First-principles data

SrBrI in P3m1 / GW (G0W0@LDA) / theoretical smallest valence-to-conduction band gap at the same k-point: 5.852 eV; vs measured: SrBrI (Pnma): optical gap 5.7 eV (78 K)
AlSc2YN4 in I4/mmm, #139 / DFT (PBEsol) / theoretical smallest valence-to-conduction band gap at the same k-point: 0.276 eV
Sn2TiHfO8 in I-42m, #121 / DFT (PBE) / theoretical smallest valence-to-conduction band gap at the same k-point: 2.455 eV
W2SSe3 in P-6m2, #187 / HSEsol / theoretical smallest valence-to-conduction band gap at the same k-point: 1.460 eV
HgZn3S4 in P3m1, #156 / DFT (PBEsol) / theoretical smallest valence-to-conduction band gap at the same k-point: 0.829 eV
cubic CsO4Cl in F-43m, +2.4% biaxial strain in the (001) plane / DFT (PBE) / theoretical smallest valence-to-conduction band gap at the same k-point: 5.249 eV
AlInN2 in P-4m2, #115 / GW (G0W0@PBE) / theoretical smallest valence-to-conduction band gap at the same k-point: 2.031 eV; vs measured: Al0.5In0.5N (alloy, wurtzite, P63mc): optical gap 2.56 eV (film, sputtered on sapphire, degenerate n-type 10^20-10^21 cm-3, Burstein-Moss shifted)
HfSi3O8 in R3m, #160 / DFT (r2SCAN) / theoretical smallest valence-to-conduction band gap at the same k-point: 5.043 eV
V2O5 in P-1 / hybrid DFT (HSE06) / theoretical smallest valence-to-conduction band gap at the same k-point: 3.294 eV; vs measured: V2O5 (Pmmn): smallest direct gap 2.3 eV (powder, diffuse reflectance)
ZnSnO2 in P4mm, #99, at 1.5 GPa / rVV10 / theoretical smallest valence-to-conduction band gap at the same k-point: 1.669 eV
C3Si in P3m1, #156, shear strain of +3.6% between the [0001] and [1-100] directions / DFT (LDA) / theoretical smallest valence-to-conduction band gap at the same k-point: 3.479 eV
LiNbO3-type zinc metatitanate, +1.5% [1-100] uniaxial strain / PBEsol0 / theoretical smallest valence-to-conduction band gap at the same k-point: 5.257 eV; vs measured: unstrained ZnTiO3 (R-3): band gap 3.06 eV
Cd2InGaO5 in P63/mmc, +1.6% biaxial strain in the (10-10) plane / HSE06@PBE / theoretical smallest valence-to-conduction band gap at the same k-point: 1.504 eV
chalcopyrite magnesium germanium arsenide / vdW-DF / theoretical smallest valence-to-conduction band gap at the same k-point: 0.251 eV
cubic strontium titanate in Pm-3m, #221, -2.4% [111] uniaxial strain / GW (G0W0@PBEsol) / theoretical smallest valence-to-conduction band gap at the same k-point: 3.613 eV; vs measured: unstrained SrTiO3 (perovskite, Pm-3m): smallest direct gap 3.75 eV (ellipsometry)
orthorhombic TiLa2O5 / r²SCAN0 / theoretical smallest valence-to-conduction band gap at the same k-point: 6.371 eV
SrLaAlO4 (strontium lanthanum aluminate) in I4mm, #107 / DFT (r2SCAN) / theoretical smallest valence-to-conduction band gap at the same k-point: 3.739 eV
SnSiSe4 in C2, #5, (001) in-plane biaxial strain of -0.5% / DFT (PBEsol) / theoretical smallest valence-to-conduction band gap at the same k-point: 0.962 eV
TiHf3O8 in P-43m, #215 / GW (G0W0@PBE) / theoretical smallest valence-to-conduction band gap at the same k-point: 5.540 eV
HfSTe in F-43m, #216 / hybrid DFT (HSE06) / theoretical smallest valence-to-conduction band gap at the same k-point: 0.311 eV
Al4Se3S in P3m1, #156, in the Ga4Se3S lattice / PBEsol0 / theoretical smallest valence-to-conduction band gap at the same k-point: 3.273 eV
In6TeO12 in R-3, #148 / HSEsol / theoretical smallest valence-to-conduction band gap at the same k-point: 2.574 eV
Zr2SrBaO6 in Amm2, #38 / HSE06@PBE / theoretical smallest valence-to-conduction band gap at the same k-point: 5.492 eV
Ga5In3Se8, isolated sheet / HSE06@PBE / theoretical smallest valence-to-conduction band gap at the same k-point: 2.737 eV
Ga4Se3S in P3m1, #156 / vdW-DF / theoretical smallest valence-to-conduction band gap at the same k-point: 1.033 eV
Sn2Ni2ZrHf in R3m, #160, +2% [0001] uniaxial strain / GW (G0W0@PBE) / theoretical smallest valence-to-conduction band gap at the same k-point: 1.095 eV
MoWS2Se2 in P-6m2, #187, (0001) in-plane biaxial strain of -1.5% / GFN1-xTB (tight binding) / theoretical smallest valence-to-conduction band gap at the same k-point: 1.660 eV; vs measured: MoWS2Se2 (alloy, P63/mmc): optical gap 1.74 eV (nanostructure, UV-Vis absorbance)
CdZnTe2 in I-42d / DFT (LDA) / theoretical smallest valence-to-conduction band gap at the same k-point: 0.882 eV
ZrSi7C8 in P3m1, #156 / HSE06@PBE / theoretical smallest valence-to-conduction band gap at the same k-point: 1.413 eV
Ga4SeS3 in P3m1, #156, (0001) in-plane biaxial strain of -0.75% / PBE0@PBE / theoretical smallest valence-to-conduction band gap at the same k-point: 3.065 eV
Al2InScN4 in P3m1, #156, (11-20) in-plane biaxial strain of -1.5% / hybrid DFT (HSE06) / theoretical smallest valence-to-conduction band gap at the same k-point: 2.765 eV
Zn3MgO4 in Pm, #6 / revTPSS / theoretical smallest valence-to-conduction band gap at the same k-point: 1.239 eV; vs measured: Zn3MgO4 (alloy, P63mc): band gap 3.83 eV (film, optical absorption)